DFT results

DFT-r2SCAN run on In3Ag3Mg (R3m) finished: bulk modulus = 62 GPa
DFT-r2SCAN run on BeAu2 (I4/mmm) finished: bulk modulus = 152 GPa
DFT-r2SCAN run on RbSc2Cl6 (C2/m) finished: bulk modulus = 19 GPa
r2SCAN+rVV10 run on SnCdAg2Te4 (I-4) finished: bulk modulus = 44 GPa
DFT (LDA) run on tantalum(IV) telluride (P6_3/mmc) finished: bulk modulus = 43 GPa
r2SCAN+rVV10 run on AuGeTe (Pca2_1) finished: bulk modulus = 82 GPa
DFT-r2SCAN run on Fe5Pt6Ga (Immm) finished: bulk modulus = 213 GPa
DFT-r2SCAN run on Sn5Co3Si (C2/m) finished: bulk modulus = 84 GPa
r2SCAN+rVV10 run on InCrO3 (Pnma) finished: bulk modulus = 220 GPa
r2SCAN+rVV10 run on wurtzstannite copper zinc silicon selenide finished: bulk modulus = 74 GPa
DFT-r2SCAN run on Zn2GeO4 (R-3) finished: bulk modulus = 122 GPa [experiment: bulk modulus = 117.8 GPa (powder, 295 K, synchrotron X-ray diffraction in a diamond anvil cell)]
DFT-r2SCAN run on dineodymium trisulfide (Pnma) finished: bulk modulus = 80 GPa